- Al2PAs (space group P-4m2): PBEsol static dielectric constant 11.0
- CoSiH3 (space group Cmcm), at 4 GPa: r²SCAN+rVV10 volume 7.2 Å³ per atom
- YInGeSiO7 (space group P1), +1% biaxial strain in the (001) plane: PET-OMat-S+D3(BJ) (machine-learned potential) volume 13.3 Å³ per atom
- Ga4Sb3Bi (space group Amm2): PET-OMAD-S (machine-learned potential) shear modulus (Hill average) 23.39 GPa, Young's modulus (Hill average) 59.95 GPa, energy relative to the P-4m2 structure 1.11 meV/atom
- EuSnN2 (space group P3m1): LAK density of states within about 0.2 eV of the Fermi level 0.598 states/eV per atom, mean Fermi velocity 1.531 10⁵ m/s, spin polarisation near the Fermi level 84.67 %, largest spin moment on one atom 6.213 μB
- ordered Mg0.5Zn0.5O (space group P3m1): rigid-ion Morse (force field) energy relative to the P4/mmm structure 93.57 meV/atom
- ZrSnTe4, sheet, +0.8% biaxial strain in its plane: PBEsol calculated band gap 0.00 eV
- GeSiO4 (space group Cc), +2% biaxial strain in the (100) plane: r2SCAN volume 15.2 Å³ per atom
- CuAlSSe (space group Cc): PET-MAD-S 1.6+D3(BJ) (machine-learned potential) lowest optical phonon at the zone centre (negative if imaginary) 64.58 cm⁻¹
- ScBSe3 (space group I-4m2), -1.5% biaxial strain in the (001) plane: PBE lattice constant a 3.570 Å, lattice constant c 15.81 Å, density 4.824 g/cm³, mean distance to the nearest neighbour 2.298 Å, shortest distance from B to its first shell of neighbours 2.147 Å, longest distance from B to its first shell of neighbours 2.147 Å
- Pt3Pd5Si8 (space group Pm), +3.6% shear strain between [001] and [010]: r2SCAN density of states within about 0.4 eV of the Fermi level 0.247 states/eV per atom, energy relative to the unstrained cell 5.243 meV/atom, shear stress 3.137 GPa
- wurtzite silicon carbide, +1.5% biaxial strain in the (0001) plane, other dimensions held: PBE0 calculated band gap 4.06 eV [observed: unstrained SiC (2H, P63mc): band gap 3.2 eV]
- ordered GeS0.25Se0.75 (space group Pm), -0.5% uniaxial strain along [010]: rev-vdW-DF2 calculated band gap 0.76 eV [observed: GeS0.25Se0.75 (alloy, Pnma): band gap 1.27 eV (nanostructure, diffuse reflectance)]
- Pb3S2Se (space group P-3m1), -0.75% uniaxial strain along [11-20]: PBEsol lattice constant a 4.216 Å, lattice constant c 20.75 Å, density 7.986 g/cm³, mean distance to the nearest neighbour 2.972 Å, shortest distance from Pb to its first shell of neighbours 2.950 Å, longest distance from Pb to its first shell of neighbours 3.036 Å
- SnGeSi (space group Imma): r2SCAN calculated band gap 0.00 eV
- Al2Cu (space group P-3m1), +1.5% uniaxial strain along [1-100], other dimensions held: revPBE (remark: without LO-TO splitting) highest zone-center phonon frequency 337 cm⁻¹
- Cd2HgSTe2 (space group Imm2), +0.8% uniaxial strain along [001]: Stillinger-Weber (force field) energy relative to the unstrained cell 0.259 meV/atom, uniaxial stress, positive in tension 0.343 GPa
- WTaTe4, two-dimensional crystal, -1.5% biaxial strain in its plane: PBE mean distance to the nearest neighbour 2.782 Å, height between the outermost atoms 4.338 Å, shortest distance from Ta to its first shell of neighbours 2.768 Å, longest distance from Ta to its first shell of neighbours 2.904 Å
- S (sulfur) (space group Pmma): LDA bulk modulus 61 GPa [observed: S (orthorhombic, Fddd): bulk modulus 7.7 GPa]
- BiSbSe3, two-dimensional crystal: PBEsol (remark: doubtful) electron affinity 5.07 eV
- Hf3ZrTi2N6 (space group Pm), +0.75% biaxial strain in the (001) plane: PBE density of states within about 0.4 eV of the Fermi level 0.374 states/eV per atom, energy relative to the unstrained cell 1.696 meV/atom, mean in-plane stress, positive in tension 3.307 GPa
- Sn2PO4Cl (space group Ama2), +1.6% biaxial strain in the (001) plane: PBEsol mean electron effective mass 0.58 electron masses
- InAl3NAs3 (space group Cm), +3% biaxial strain in the (001) plane: CHGNet 0.3.0 (machine-learned potential) energy relative to the unstrained cell 4.249 meV/atom, mean in-plane stress, positive in tension 1.195 GPa
- GdCo5 (space group P6/mmm): PBEsol (remark: not the ground state) lattice constant a 4.838 Å, lattice constant c 3.905 Å, density 9.480 g/cm³, mean distance to the nearest neighbour 2.466 Å [observed: a = 4.96, c = 3.989 Å (D2d), density 8.86 g/cm³]